Simulation summary

1. HfSnSe2Te2 (P3m1): rVV10 ΔH$_{f}$ -0.57 eV atom⁻¹
2. ZrVS$_{4}$ (Pc), in the ferromagnetic phase: r²SCAN maximum site-projected spin moment 1.316 Bohr magnetons
3. hexagonal La$_{2}$O$_{3}$ (P$\bar{3}$m1), (11$\bar{2}$0) biaxial strain, ε = -3%: GGA-PBE (remark: doubtful) hole eff. mass (directional harmonic avg.) 1.720 m_e
4. Ga$_{2}$Al$_{2}$Sb$_{3}$As (C2): DFT-LDA (remark: doubtful: it includes the strain energy of another functional's geometry) ΔH$_{f}$ -0.17 eV atom⁻¹
5. ordered Sc$_{0.25}$Al$_{0.75}$N (Pm$\bar{3}$m): rSCAN electron effective mass m* 0.40 m_e
6. InSn (Cmme), (100) biaxial strain, ε = -1.5%: GGA-PBE near-Fermi-level density of states (DOS, window half-width ≈ 0.2 eV) 0.486 states/eV per atom, mean Fermi speed 10.05 10⁵ m/s, mean in-plane stress (negative in compression) -0.392 GPa
7. EuZn$_{2}$CSe (P3m1), (0001) biaxial strain, ε = -3%: GGA-PBE lattice strain perpendicular to the (0001) planes 2.146 %
8. Sr$_{2}$MgB$_{2}$S$_{6}$ (C2/m): WC ΔH$_{f}$ -1.31 eV atom⁻¹
9. B2 NiAl (Pm$\bar{3}$m): GGA-PBEsol elastic stiffness constant C$_{44}$ 127.8 GPa, Poisson's ratio (Voigt–Reuss–Hill average) 0.305, aggregate compressional wave velocity V$_{P}$ 6.781 km s⁻¹, polycrystalline shear wave velocity 3.590 km s⁻¹, Debye temperature derived from elastic moduli 525.0 K [measured: C44 = 112 GPa (B2, single crystal, 298 K), Poisson's ratio = 0.313 (298 K)]
10. Sn$_{3}$S$_{5}$Se (P3m1), (0001) biaxial strain, ε = -0.75%: r²SCAN+D3(BJ) computed band gap E$_{g}$ 1.01 eV
11. C1b MnPtSb: GGA-PBE near-Fermi-level density of states (DOS, window half-width ≈ 0.2 eV) 0.304 states/eV per atom, mean Fermi speed 7.070 10⁵ m/s, near-E$_{F}$ spin polarization 65.65 %, maximum site-projected spin moment 3.875 Bohr magnetons, ħω_p (directional average) 4.660 eV, orientationally averaged ρλ figure of merit 17.51 10⁻¹⁶ Ω m² [measured: ordered moment = 4.02 μB (half-Heusler, for Mn, spin moment only, XMCD sum rules)]
12. In$_{2}$GaScN$_{4}$ (Pm), constrained to the In$_{2}$GaAlN$_{4}$ lattice: GGA-PBEsol electron effective mass m* 0.19 m_e
13. ordered In$_{0.5}$Al$_{0.5}$N (P4/mmm): SCAN lowest zone-center optical phonon frequency (negative if imaginary) -84.30 cm⁻¹
14. WO3 (P4/nmm): GGA-PBEsol atomic volume 13.7 Å³/atom [measured: volume = 13.83 Å³/atom (diffraction)]
15. ordered Mg$_{0.5}$Zn$_{0.5}$O (Pmn2$_{1}$): HSE06@PBE computed band gap E$_{g}$ 3.66 eV [measured: Mg0.5Zn0.5O (alloy): band gap = 4.5 eV (film)]
16. HgBiO$_{2}$ (P4mm): r²SCAN (remark: doubtful: it includes the strain energy of another functional's geometry) ΔH$_{f}$ -0.59 eV atom⁻¹
17. beta-LiPb (Pm$\bar{3}$m): PET-MAD-S 1.6 (machine-learned potential) atomic volume 22.3 Å³/atom [measured: volume = 21.84 Å³/atom (diffraction)]
18. CoPtPdNi (Pmmm): DFT-LDA near-Fermi-level density of states (DOS, window half-width ≈ 0.2 eV) 1.554 states/eV per atom, mean Fermi speed 2.534 10⁵ m/s, near-E$_{F}$ spin polarization -69.87 %, maximum site-projected spin moment 1.878 Bohr magnetons
19. CaTaO$_{3}$ (Pm$\bar{3}$m): GGA-PBEsol near-Fermi-level density of states (DOS, window half-width ≈ 0.2 eV) 0.227 states/eV per atom
20. AgLuS$_{2}$ (R$\bar{3}$m), constrained to the KLuS$_{2}$ lattice: revTPSS computed smallest direct gap 1.856 eV
21. 4H-ZnS (P6$_{3}$mc), (0001) biaxial strain, ε = -1.6%: Stillinger-Weber (force field) lowest zone-center optical phonon frequency (negative if imaginary) 56.65 cm⁻¹
22. CoNiB$_{2}$ (Amm2): GGA-PBEsol near-Fermi-level density of states (DOS, window half-width ≈ 0.2 eV) 0.514 states/eV per atom, mean Fermi speed 3.297 10⁵ m/s
23. ordered LiCl$_{0.75}$Br$_{0.25}$ (Cmmm), uniaxial strain ε = -1% along [100]: vdW-DF2 (remark: without LO-TO splitting) highest-frequency Γ mode without LO–TO splitting 407 cm⁻¹
24. SnSiO4 (P2), +1.6% biaxial strain in the (010) plane: GGA-PBEsol maximum first-shell Si–neighbour separation r$_{max}$ 1.651 Å, lattice strain perpendicular to the (010) planes -1.658 %